| Formula | Symmetry | Case | Method | Remark | Result | expt. |
|---|---|---|---|---|---|---|
| MgGa2GeN4 | I-42m | - | PBEsol | - | B0 174 GPa | - |
| TiIn | Pmma | - | r2SCAN | - | intrinsic resistivity at 300 K 37 μΩ·cm | - |
| W2Mo | Cmmm | - | HSE06 | - | V/N 16 Å³ per atom | - |
| In7N3Sb4 | R3 | - | LDA | - | mean density of states in a window of roughly ±0.4 eV centred on EF 0.210 states/eV per atom | - |
| TiWB | Cmcm | - | HSE06 | - | V/N 12 Å³ per atom | - |
| CaCd3O4 | Cmmm | - | HSE06 | - | computed E_gap 1.6 eV | - |
| Ti2NiAl3 | P3m1 | - | PET-OMat-S (machine-learned potential) | - | c44 43.25 GPa; νH 0.331; polycrystalline longitudinal elastic wave velocity vl 5.964 km s⁻¹; isotropic aggregate VS 2.997 km s⁻¹; θD^el 401.6 K | - |
| ZnSbP | I212121 | - | LDA | - | formation energy per atom 0.0 eV/atom | - |
| MgYNS | P4/mmm | - | TASK | - | electron band mass 0.34 m0 | - |
| MgTaIr2 | Fm-3m | - | PBEsol | - | V/N 15 Å³ per atom | - |
| half-Heusler ZrRhBi | - | - | r2SCAN | - | harmonic mean of the directional hole effective masses 0.340 m0 | - |
| Al3As2P | P3m1 | - | PBEsol | - | V/N 22 Å³ per atom | - |
| Rb4OBr2 | I4/mmm | - | PET-MAD-S 1.6 (machine-learned potential) | - | V/N 37 Å³ per atom | volume = 36.52 Å³/atom (diffraction) |
| Ca4As2ClI | R-3m | - | PBEsol+D3(BJ) | - | computed minimum direct energy gap 1.479 eV | - |
| BeB2C2 | Pnnm | - | r2SCAN | - | V/N 8 Å³ per atom | - |
| Mg2ZrCu | I4/mmm | - | r2SCAN | - | intrinsic resistivity at 300 K 37 μΩ·cm | - |
| L12 Ni3In | - | +2% strain along [110], no Poisson relaxation | PBEsol | without LO-TO splitting | top zone-centre optical mode 250 cm⁻¹ | - |
| PdSiS4 | P-1 | - | DSH | - | computed E_gap 1.2 eV | - |
| Ag2PbSiTe4 | I-42m | - | PBEsol | - | formation energy per atom -0.1 eV/atom | - |
| NbW2 | Fd-3m | - | mBEEF | - | V/N 17 Å³ per atom | - |
| PbB2SnO6 | R-3 | uniaxially strained by +2% along [0001] | PBEsol | - | V/N 12 Å³ per atom | - |
| Mo2WH3 | Cmcm | - | PBEsol | - | B0 291 GPa | - |
| CuPt-ordered Ga0.5Al0.5As | - | - | PBEsol | - | computed minimum direct energy gap 0.806 eV | - |
| Li5Ag3 | Cmmm | - | r2SCAN | without LO-TO splitting | top zone-centre optical mode 409 cm⁻¹ | - |
| Y2Sc2AlN5 | R3m | uniaxially strained by -1% along [1-100] | HSE06 | - | computed E_gap 1.1 eV | - |
| Ba2TlTaO6 | Fm-3m | -1.6% uniaxial strain along [001] | HSE06 | - | minimum optical phonon frequency ω_min at the Γ point (imaginary modes negative) -97.49 cm⁻¹ | - |
| CaFe2I6 | C2/m | at the lattice parameters of PbFe2I6 | HSE06 | - | largest local spin magnetic moment μ_spin 3.688 μ_B | - |
| Ag2Ga2SeSTe2 | C2 | ε_biax = -0.5% in the (001) plane | MACE-MPA-0 (machine-learned potential) | - | strain energy per atom 0.228 meV/atom; mean in-plane stress σ∥ (positive = tensile) -0.261 GPa | - |
| Ir4Pd2In5Ga | I4/mmm | - | PBEsol | - | formation energy per atom -0.3 eV/atom | - |
| CuAl3As2S2 | P-4m2 | - | HSE06 | - | computed minimum direct energy gap 2.330 eV | - |
| Ag2PbSnCl6 | R3 | - | PET-OMat-S (machine-learned potential) | - | V/N 29 Å³ per atom | - |
| Ni2Ga2Al | P-3m1 | ε_biax = +0.5% in the (0001) plane | r2SCAN | - | lattice constant a 4.034 angstrom; c lattice constant 4.828 angstrom; ρ 6.926 g/cm^3; average nearest-neighbor distance 2.411 angstrom; shortest bond length from Ga to its first coordination sphere 2.407 angstrom; distance from Ga to its farthest first-shell neighbor 2.897 angstrom | - |